Formula; Symmetry; Case; Theory; Result; expt.
Sr3Zr2RuO9; P4/mmm; Ca substituting for Sr (site 1 of 2), 1 in 6; HSE06; substitution energy 0.60 eV; -
Sc3CuAl2; P4/mmm; (101) facet, 15.3-Å-thick slab; SevenNet-0 (machine-learned potential); surface energy 1.46 J/m²; -
titanium dioxide-II; Pbcn; substitutional iron impurity at the titanium site, 1 in every 8 substituted; GW (G0W0@r2SCAN); "calculated widest gap near the Fermi level 1.344 eV; calculated gap between filled and empty levels 1.344 eV"; TiO2 (Pbcn): band gap = 3.18 eV (powder, nanostructure, valence-loss EELS and UV-VIS diffuse reflectance)
Y3LuSi4; Cm; -; optPBE-vdW; calculated band gap 0.00 eV; -